Formula; Space group; System; Theory; Result; experiment
GeSi3C4; P3m1; -1% biaxial strain in the (0001) plane; GFN1-xTB (tight binding); calculated band gap 2.58 eV; -
wurtzite GaAs; #186; -; LAK; "elastic constant C33 158.0 GPa; elastic constant C44 39.29 GPa; Poisson's ratio (Hill average) 0.211; Vickers hardness (empirical estimate) 7.124 GPa; longitudinal speed of sound in a polycrystal 5.058 km/s; transverse speed of sound in a polycrystal 3.062 km/s"; "GaAs (F-43m): Knoop hardness = 7.35 GPa (Knoop microindentation), longitudinal speed of sound = 5.24 km/s, transverse speed of sound = 3.35 km/s (300 K); GaAs (sphalerite, F-43m): Poisson's ratio = 0.29"